Calculated properties

1. K2CuSb (Cmcm): r2SCAN computed VBM–CBM gap 1.33 eV
2. RbTlSiS3 (C2/m): r2SCAN+rVV10 atomic volume 27.7 Å³/atom
3. Bi2S3 (Pnma): HSE06+D3 atomic volume 23.6 Å³/atom [measured: volume = 25.11 Å³/atom (diffraction)]
4. Ba6PdAu2 (Pnnm): r2SCAN enthalpy of formation -0.53 eV/atom